When CaZn2P2 (P-3m1) is calculated with HSE06@PBE, the theoretical band gap is 1.57 eV.
We ran HSE06@PBE on cubic lithium iodide ((001) in-plane biaxial strain of -1.5%) and found that its theoretical band gap is 5.22 eV. In the lab, unstrained LiI (rock salt, Fm-3m) shows a band gap of 6.1 eV (mostly low-temperature values).
We ran HSE06@PBE on B2SbP (P-4m2) and found that its theoretical band gap is 1.17 eV.
When rock-salt SrS (Fm-3m) (-1.5% biaxial strain in the (001) plane) is calculated with GW (G0W0 from PBE), the theoretical band gap is 3.78 eV. In the lab, unstrained SrS (Fm-3m) shows a band gap of 4.1 eV.
When IrAgCu2 (I-4m2) is calculated with r2SCAN meta-GGA, the theoretical band gap is 0.00 eV.
We ran GGA-PBE on zinc blende cadmium selenide (#216) ((001) in-plane biaxial strain of -1.6%) and found that its theoretical band gap is 0.57 eV. Measurements on unstrained CdSe (zinc blende, F-43m) find a band gap of 1.71 eV.
When ordered Cd0.75Hg0.25S (#215) is calculated with DFT-LDA, the theoretical band gap is 0.47 eV.
When NbCu2Ir (P4/mmm) (on the lattice of NbRu2Ir) is calculated with GGA-PBE, the theoretical band gap is 0.00 eV.